formula, symmetry, system, experiment, theory, remark, highest zone-center phonon [cm-1]
rocksalt KCl, "Fm-3m, #225", -, highest zone-centre phonon 145.4 cm⁻¹, PBE+D3, without LO-TO splitting, 120
ordered LiTa0.5Nb0.5O3, "P4/mmm, #123", -, -, PBEsol, without LO-TO splitting, 910
ordered Hg0.25Zn0.75S, "Pm, #6", +1% equibiaxial strain in (010), -, PET-OMAD-S (machine-learned potential), without LO-TO splitting, 332
Mg2TiSiO6, "R3, #146", -, -, MACE-MPA-0 (machine-learned potential), without LO-TO splitting, 718
CoAl3, "Pm-3m, #221", [111] axis strained uniaxially by -2.4%, -, EAM (force field), without LO-TO splitting, 396
NiPd, C2/m, -, -, EAM (force field), without LO-TO splitting, 253
GaAlNP, P3m1, +1.2% uniaxial strain along [11-20], -, PET-OMat-S (machine-learned potential), without LO-TO splitting, 646
ZnSe, "P4/nmm, #129", -, "ZnSe (zinc blende, F-43m): highest zone-centre phonon 205 cm⁻¹ (powder, 300 K, Raman scattering)", r²SCAN+D3(BJ), without LO-TO splitting, 246
ordered In0.5Ga0.5Se0.5Te0.5, "R3m, #160", "-3% biaxial strain in (0001), no Poisson relaxation", -, LDA, without LO-TO splitting, 267
ordered Si0.5Sn0.5, "Fm-3m, #225", -, -, PBEsol, without LO-TO splitting, 202
Sm2AuAgSb4, "P-4m2, #115", -, -, PET-OMat-S (machine-learned potential), not the ground state; without LO-TO splitting, 146
ScCu2GaO4, P-3m1, "+3% biaxial strain in the (0001) plane, other dimensions held", -, PBE, without LO-TO splitting, 677
wurtzite GaAs, P63mc, -, "GaAs (P63mc): highest zone-centre phonon 267 cm⁻¹ (nanostructure, Raman scattering at room temperature)", SevenNet-l3i5+D3(BJ) (machine-learned potential), without LO-TO splitting, 229
diamond cubic Si, Fd-3m, -, "highest zone-centre phonon 520.2 cm⁻¹ (diamond, single crystal, 298 K, Raman scattering)", optB86b-vdW, without LO-TO splitting, 504
ordered Ge0.25Si0.75, "R3m, #160", -, "Ge0.25Si0.75 (diamond-type random alloy, Fd-3m): highest zone-centre phonon 502 cm⁻¹ (film, 300 K, Raman scattering)", PBE, without LO-TO splitting, 482
NaNiTe2, "C2/c, #15", -, -, PBEsol, without LO-TO splitting, 234